crystal  symmetry  case  theory  remark  result  measured
orthorhombic ZrTiN2Br2  Pmm2  -  PET-OMAD-S+D3(BJ) (machine-learned potential)  -  min. optical phonon freq. at Γ (imag. as negative) 55.45 cm⁻¹  -
ideal β-cristobalite germanium(IV) oxide  -  -  DFT-PBEsol  -  unit-cell parameter a 8.016 Å; D_calc 2.699 g cm⁻³; average nearest-neighbor distance ⟨d_NN⟩ 1.735 Å; shortest Ge–neighbor distance in the first coordination shell 1.735 Å; longest Ge bond length in the first coordination shell 1.735 Å  GeO2 (tetragonal, P42/mnm): density = 6.24 g/cm³
orthorhombic WAg  Cmme  -  DFT-PBE  -  volume per atom 17 A^3/atom  -
epsilon-iron monosilicide  P2_13  -  DFT-PBEsol  without LO-TO splitting  highest Γ-point phonon frequency 479 cm⁻¹  highest zone-centre phonon = 454 cm⁻¹ (cubic B20, single crystal, 4 K, far-infrared reflectivity)
trigonal CaCrMoO6  P312  at the lattice parameters of CaTiMoO6  DFT-PBEsol  -  total magnetic moment per atom 0.2 Bohr magnetons per atom  -
rhombohedral LaYLu2O6  R32  -  DFT-PBEsol  -  unit-cell parameter a 5.833 Å; lattice constant c 14.13 Å; D_calc 8.062 g cm⁻³; average nearest-neighbor distance ⟨d_NN⟩ 2.175 Å  -
orthorhombic Li2YTe2F  Cmmm  -  MS2  doubtful: it includes the strain energy of another functional's geometry  E_f -1.7 eV/atom  -
CoAg  P2/m  on the lattice of CoCu  DFT-PBE  -  total magnetic moment per atom 0.7 Bohr magnetons per atom  -
orthorhombic Mg3B2MnO8  Pmc2_1  -  PBE+U  -  volume per atom 10 A^3/atom  -
trigonal LaScO3 (lanthanum scandium oxide)  P3m1  -  HSEsol  -  computed bandgap energy 5.1 eV  LaScO3 (Pnma): band gap = 6.0 eV (onset of optical conductivity)
cubic NiGe (nickel monogermanide)  Pm-3m  -  DFT-PBEsol  -  C44 16.72 GPa  -
tetragonal Ti2CoCu  P4mm  -  DFT-PBEsol  -  intraband plasma frequency ω_p (E ∥ c) 3.472 eV; directionally averaged resistivity–mean free path product 11.13 10⁻¹⁶ Ω m²; ρ_0λ within the basal plane 11.69 10⁻¹⁶ Ω m²; out-of-plane (c-axis) ρλ product 10.18 10⁻¹⁶ Ω m²  -